| crystal | symmetry | system | method | remark | result | expt. |
|---|---|---|---|---|---|---|
| W2S3Te | C2/m, no. 12 | - | rVV10 | - | theoretical minimum vertical band gap 1.273 eV | - |
| Sc5Sn3 | P63/mcm, no. 193 | Ge-for-Sn substitution, 1 out of 12 | GGA-PBEsol | - | near-Fermi-level density of states (DOS, window half-width ≈ 0.4 eV) 0.761 states/eV per atom | - |
| PbSiGe3O9 | P-6c2 | - | MACE-MPA-0 (machine-learned potential) | doubtful: the cell and its end members may not have kept one structure | excess enthalpy over a mechanical mixture of P-6c2 PbSi4O9 and P-6c2 PbGe4O9 35.60 meV/atom | - |
| Hf3Si2 | P4/mbm, no. 127 | Ga-for-Hf substitution (4-fold site), 1 out of 18 | r²SCAN | - | unit-cell parameter a 6.961 Å; c lattice constant 3.665 Å; average distance from the dopant site to its 4 nearest neighbors 2.804 Å; relative variation of the volume per atom -0.974 % | - |
| TiPt6Sn | P4/mmm, no. 123 | neutral Ti-on-Sn antisite defect, 32-atom supercell, referenced to the pure elements | optPBE-vdW | doubtful: it includes the strain energy of another functional's geometry | formation energy E_f -2.07 eV | - |
| ZrCo5 | F-43m, no. 216 | neutral Co vacancy (16-fold site), 24-atom supercell, Co-rich conditions | GGA-PBEsol | - | formation energy E_f 1.88 eV | - |
| beta-TeI | C2/m | - | r²SCAN+D3(BJ) | - | atomic volume 39.2 Å³ per atom | volume 37.97 Å³/atom (diffraction) |
| CaYCu2Ga4 | Amm2 | (110) surface, 7.1 Å film | HSE | - | workfunction 3.13 eV | - |
| ZrGeO4 | I41/a, no. 88 | - | SevenNet-0 (machine-learned potential) | - | enthalpy of formation -2.54 eV atom⁻¹ | - |
| Hf8C3N3S2 | P-3m1, no. 164 | neutral N vacancy (site 2 of 2), 48-atom supercell, referenced to the pure elements | GGA-PBEsol | - | formation energy E_f 3.46 eV | - |
| ZrTiSnS6 | P3m1, no. 156 | Ga-for-Ti substitution, 1 out of 4 | rVV10 | - | substitution energy E_sub 3.31 eV | - |
| Fe2Co | Fmmm, no. 69 | (001) surface plane, 11.9 Å thick | PET-OMat-S (machine-learned potential) | - | surface energy 2.53 J/m² | - |
| Ba2SrAu6 | P6/mmm | (10-10) surface, 7.1 Å film | GGA-PBEsol | - | workfunction 3.25 eV | - |
| SrRhZnIn | R3m | Pt substituting for Rh, 1 in 8 | DFT-LDA | - | near-Fermi-level density of states (DOS, window half-width ≈ 0.4 eV) 0.549 states/eV per atom | - |
| Ti2As | I4/mmm, no. 139 | (001) surface plane, 7.0 Å thick | BEEF-vdW | - | surface energy 1.58 J/m² | - |
| Sb2STe2 | Pm, no. 6 | two-dimensional (2D) nanosheet, 1-layer | rVV10 | - | orientationally averaged effective hole mass (harmonic average) 0.513 m0 | - |
| Ca2Pd4Ge3Si | P-4m2, no. 115 | neutral Pd vacancy (site 3 of 3), 30 atoms/cell | HSE | - | near-Fermi-level density of states (DOS, window half-width ≈ 0.4 eV) 0.368 states/eV per atom | - |
| InSnO2 | C2/m, no. 12 | - | GGA-PBEsol | - | Debye temperature derived from elastic moduli 333.9 K | - |
| Sc3Ir2Co | P-3m1, no. 164 | - | GGA-PBEsol | - | net magnetization 0.05 Bohr magnetons per atom | - |
| Pd3Se2 | Cmcm, no. 63 | Cl-for-Se substitution (8-fold site), 1 out of 12 | rev-vdW-DF2 | - | substitution energy E_sub 0.18 eV | - |
| MnNi5 | Cmmm | (010) surface, 20.9 Å film | DFT-LDA | - | near-Fermi-level density of states (DOS, window half-width ≈ 0.2 eV) 1.484 states/eV per atom; spin polarisation near the Fermi level -7.74 %; maximum local spin moment 2.804 μB | - |
| Mg14AgIn | P4/mmm | neutral Mg vacancy (site 3 of 5), 32-atom cell, from the pure elements | optPBE-vdW | - | formation energy E_f 0.60 eV | - |
| Nb2WCrC2 | P4mm, no. 99 | neutral W vacancy, 24 atoms/cell | r²SCAN | - | maximum host-atom displacement 0.075 Å | - |
| Cu4In3AlO8 | C2/m, no. 12 | neutral Cu vacancy (2-fold site), 32 atoms/cell | r²SCAN | - | average nearest-neighbor outward relaxation at the defect site -0.013 Å; maximum host-atom displacement 0.113 Å | - |